DFT results

| Crystal | Space group | Case | Functional | Remark | Result | measured |
|---|---|---|---|---|---|---|
| orthorhombic Fe$_{2}$Co$_{3}$Pt | Cmmm | (100) plane strained biaxially by +0.8% | PBEsol | - | a-axis lattice constant 4.082 Å; b 12.26 Å; c-axis lattice parameter 2.826 Å; mass per unit volume 11.36 g/cm³; ⟨d$_{NN}$⟩ 2.425 Å; shortest Pt–X distance (X in the first shell) 2.482 Å | - |
| rhombohedral SrCaO$_{2}$ | R$\bar{3}$m | at a pressure of 2 GPa | PBE | without LO-TO splitting | highest Γ-point phonon frequency 446 1/cm | - |
| orthorhombic Ba$_{2}$SrTi$_{3}$O$_{9}$ | Amm2 | uniaxially strained by -1.5% along [100] | r2SCAN | - | a-axis lattice constant 3.896 Å; b 17.02 Å; c-axis lattice parameter 5.701 Å; mass per unit volume 5.710 g/cm³; ⟨d$_{NN}$⟩ 2.064 Å; shortest Sr–X distance (X in the first shell) 2.690 Å | - |
| Ni7Si4 | P-6m2 | - | PET-OMat-S (machine-learned potential) | - | atomic volume 11.5 Å³ per atom | - |
| monoclinic Ga$_{4}$SnO$_{8}$ | C2/m | - | MACE-MPA-0 (machine-learned potential) | - | bulk elastic modulus 137 GPa | - |
| Ga3P2As | Imm2 | - | PBE | - | calculated energy gap 0.95 eV | - |
| Pb2HgS2Te | P3m1 | - | PET-OMAD-S (machine-learned potential) | - | atomic volume 30.1 Å³ per atom | - |
| K2AgBi | Cmcm | +1.5% uniaxial strain along [100], other dimensions held | PET-OMAD-S (machine-learned potential) | - | strain energy 0.786 meV per atom; uniaxial stress (tension positive) 0.469 GPa | - |
| Ga2S2Se | Imm2 | +2.4% biaxial strain in the (100) plane | PBE | without LO-TO splitting | highest Γ-point phonon frequency 325 1/cm | - |
| cubic copper (Cu) | Fm$\bar{3}$m | - | PBE | - | elastic tensor component C$_{44}$ 81.92 GPa | C44 = 75.39 GPa (single crystal, 300 K) |
| Sb2Ga2P3As | Pm | - | r2SCAN | - | m$_{e}$* 0.47 m_e | - |
| tetragonal CaPbTe$_{2}$ | P4/mmm | - | PET-OMAD-S (machine-learned potential) | - | bulk elastic modulus 41 GPa | - |
| tetragonal Hf$_{2}$Ag | I4/mmm | - | r2SCAN | - | ΔH$_{f}$ -0.11 eV atom⁻¹ | - |
| hexagonal indium antimonide (InSb) | P$\bar{6}$m2 | - | rSCAN | - | calculated energy gap 0.00 eV | InSb (zincblende, F-43m): band gap = 0.18 eV (298 K) |
| Ag2TaNbO6 | R3 | - | PBEsol | doubtful: it includes the strain energy of another functional's geometry | ΔH$_{f}$ -1.93 eV atom⁻¹ | - |
| trigonal Ag$_{2}$PbAsI | P3m1 | (0001) plane strained biaxially by -1.5% | AM05 | - | calculated energy gap 0.46 eV | - |